Simulation summary

formula, space group, case, method, result, experiment
Zn2Si2As3P, "C2, no. 5", -, GGA-PBEsol, formation energy -0.20 eV per atom, -
ZrS2, "P63mc, no. 186", constrained to the ZrSe2 lattice, rVV10, bulk modulus 15 GPa, "ZrS2 (P-3m1): bulk modulus = 32.7 GPa (powder, synchrotron XRD without pressure medium)"